formula & space group & system & functional & remark & result & experimental value \\
\hline
NiSiTi & No. 189 & - & r²SCAN+rVV10 & - & volume per atom 13 Å3/atom & NiSiTi (Pnma): volume = 13.19 Å³/atom (diffraction) \\
Br$_{4}$InRb$_{2}$Tl & No. 10 & - & HSE06 & - & calculated direct band gap 3.566 eV & - \\
BaBiO$_{6}$Pt & No. 149 & +1% uniaxial strain along [11-20] & MACE-MPA-0 (machine-learned potential) & without LO-TO splitting & highest phonon wavenumber at q = 0 (without LO–TO splitting) 564 1/cm & - \\
In$_{3}$Ti & No. 139 & - & HSE06 & - & frequency of the lowest Γ-point optical mode (negative values denote imaginary frequencies) 79.28 1/cm & - \\
AsCu$_{3}$Te$_{4}$ & No. 121 & -1% uniaxial strain along [100] & r2SCAN & metallic, and in good metals electrons carry most of the heat; the lattice part leaves out scattering by electrons, so may be too high & frequency of the lowest Γ-point optical mode (negative values denote imaginary frequencies) 56.73 1/cm; isotropic average of the lattice thermal conductivity tensor at 300 K 6.236 W m-1 K-1; phonon thermal conductivity perpendicular to the c-axis at 300 K 6.637 W m-1 K-1; κ$_{L}$,c(300 K) 5.434 W m-1 K-1; Tr(κ$_{L}$)/3 at 300 K with zero isotopic mass variance 6.338 W m-1 K-1 & unstrained AsCu3Te4 (phase not stated): thermal conductivity = 5.9 W/(m K) (300 K) \\
Br$_{6}$InK$_{2}$Tl$_{3}$ & No. 5 & - & PET-OMAD-S (machine-learned potential) & - & volume per atom 35 Å3/atom & - \\
cubic BAs & F-43m & +2% biaxial strain in the (110) plane, other dimensions held & PET-OMat-S (machine-learned potential) & - & frequency of the lowest Γ-point optical mode (negative values denote imaginary frequencies) 652.9 1/cm & - \\
Ag$_{2}$BaMgO$_{8}$V$_{2}$ & No. 147 & +1.5% uniaxial strain along [1-100] & r2SCAN & - & volume per atom 14 Å3/atom & - \\
Hf$_{3}$Sn & No. 223 & - & SCAN+rVV10 & - & enthalpy of formation -0.3 eV per atom & - \\
Mg$_{2}$Pd$_{3}$Sc & No. 123 & -1.5% uniaxial strain along [110] & TM & - & calculated VBM–CBM gap 0.0 eV & - \\
AlPdTa & No. 107 & - & WC & - & volume per atom 15 Å3/atom & - \\
ordered MgCl$_{1.5}$Br$_{0.5}$ & No. 25 & - & GLLB-SC & - & calculated direct band gap 7.692 eV & - \\